First-principles data

Within r2SCAN+rVV10 with HSE06 band edges, the cubic Cs2PbCl6(100)/cubic CuCl(100) heterointerface, coincidence cell 2 is found to have a hole barrier from Cs2PbCl6 into CuCl of -1.23 eV and an electron barrier from CuCl into Cs2PbCl6 of -1.17 eV.
Within r2SCAN+rVV10, HgNi2S3 (P-3m1) is found to have a DFT (r2SCAN+rVV10) work of adhesion to the zinc (0001) surface of 1.01 J/m2, an interfacial energy γ with the zinc (0001) surface calculated using r2SCAN+rVV10 of 0.14 J/m2 and a wetting ratio Wad/2γ with Zn(0001) (r²SCAN+rVV10) of 0.848.
R-3m MoB2(01-12) on Fm-3m MgO(100) was studied in r2SCAN+rVV10 (remark: this method failed a lab check: work of separation), where its work per unit area to separate the interface into two free surfaces equals 1.39 J/m2.
AgCdAlTe3 (Cm) was studied in DFT-r2SCAN, where its E_form equals -0.46 eV per atom.
P63/mmc Nb2AlC(0001) on P-31m SrSb2O6(10-11), fit 3 was studied in r2SCAN+rVV10 with HSE06 band edges (remark: this method failed a lab check: a barrier's change between two metals on one substrate), where its Schottky barrier Φn equals 0.779 eV and its Schottky barrier Φp equals 4.08 eV.
Within r2SCAN+rVV10 with HSE06 band edges, F-43m ThNiSn(110) on P42/mnm ZnF2(100) is found to have a hole barrier from ThNiSn into ZnF2 of 4.96 eV and an electron barrier from ZnF2 into ThNiSn of -0.962 eV.
Within DFT-r2SCAN, the (021) surface of Ti3SnO8 (P2) is found to have a surface energy σ of 1.29 J/m2.
Within r2SCAN+rVV10, tetragonal CuInSe2(103) covered by rhombohedral Ba3As2O8(0001), coincidence cell 3 is found to have a work per unit area to separate the interface into two free surfaces of 0.450 J/m2, a shortest nearest-neighbour distance across the interface of 2.17 Å and an interfacial dipole shift of -2.56 eV.
Within DFT-r2SCAN, Ni2ScSbO6 (R3) is found to have a maximum local magnetic moment of 1.61 μB, a magnetisation μ0M of 0.00 T and a ferromagnetic stabilization energy relative to the lowest competing magnetic order of -26 meV per magnetic atom. Experiment gives it an ordered moment of 1.72 μB (for Ni, 4 K, neutron powder diffraction).
Within r2SCAN+rVV10, the TaN(110)–α-In2Se3 monolayer (tetrahedral In down) interface (remark: the sheet didn't stay whole) is found to have an unrelaxed interfacial cleavage energy of 4.43 J/m2, an interlayer spacing at the contact of 2.07 Å, a WF of the contact of 4.31 eV and a vacuum level (VL) shift due to the added sheet of 1.14 eV.
ZnPS3 on WSe2 was studied in r2SCAN+rVV10 with HSE06 band edges (remark: this method failed a lab check: barrier for holes), where its hole barrier from WSe2 into ZnPS3 equals 1.53 eV.
Within r2SCAN+rVV10 with HSE06 band edges, PtTe2 on WS2 (remark: this method failed a lab check: barrier for holes) is found to have a hole barrier from WS2 into PtTe2 of -1.26 eV.
Mg5In3 (Fmmm) was studied in DFT-r2SCAN, where its net spin moment equals 0.00 Bohr magnetons per atom.
Within r2SCAN+rVV10 with HSE06 band edges, cubic ThN(100)/tetragonal Cu2ZnSnS4(100) (remark: this method failed a lab check: a barrier's change between two metals on one substrate) is found to have a Schottky barrier Φn of -0.0358 eV and a Schottky barrier Φp of 1.37 eV.
monoclinic HfO2(10-1) covered by cubic BaMoO3(110), coincidence cell 2 was studied in r2SCAN+rVV10 (remark: this method failed a lab check: work of separation), where its work per unit area to separate the interface into two free surfaces equals 1.86 J/m2.
Cd4Te2SeS (I-4) was studied in DFT-r2SCAN, where its shear modulus μ equals 15 GPa and its modulus of elasticity equals 41 GPa.
Within r2SCAN+rVV10, cubic PbTe(100) covered by cubic NbN(100), coincidence cell 2 (remark: this method failed a lab check: work of separation) is found to have a work per unit area to separate the interface into two free surfaces of 0.805 J/m2.
Within DFT-r2SCAN, CaPtGa4 (Cmcm) is found to have a net spin moment of 0.00 Bohr magnetons per atom.
Within r2SCAN+rVV10, orthorhombic Ta3N5(110) covered by hexagonal K3As(10-10) is found to have a work per unit area to separate the interface into two free surfaces of 0.736 J/m2, a shortest nearest-neighbour distance across the interface of 2.77 Å and an interfacial dipole shift of -2.33 eV.
Within DFT-r2SCAN, Os deposited on ZnSe(001) is found to have a γ_int of 2.36 J/m2.
Within r2SCAN+rVV10, rhombohedral B6O(01-12) covered by tetragonal MoO2(101) (remark: this method failed a lab check: work of separation) is found to have a work per unit area to separate the interface into two free surfaces of 3.24 J/m2.
Within r2SCAN+rVV10, tetragonal TeO2(100) covered by tetragonal KAlF4(001) is found to have a work per unit area to separate the interface into two free surfaces of 0.439 J/m2, a shortest nearest-neighbour distance across the interface of 2.50 Å and an interfacial dipole shift of -1.25 eV.
rhombohedral PtCoO2(0001) covered by cubic Au(111) was studied in r2SCAN+rVV10, where its work per unit area to separate the interface into two free surfaces equals 3.89 J/m2, its shortest nearest-neighbour distance across the interface equals 2.83 Å and its ΔΦ (Au relative to PtCoO2) equals 0.126 eV.
Within r2SCAN+rVV10, trigonal Ba3MgNb2O9(01-11) covered by cubic TiN(100) is found to have a shortest nearest-neighbour distance across the interface of 2.01 Å and an interfacial dipole shift of -0.852 eV.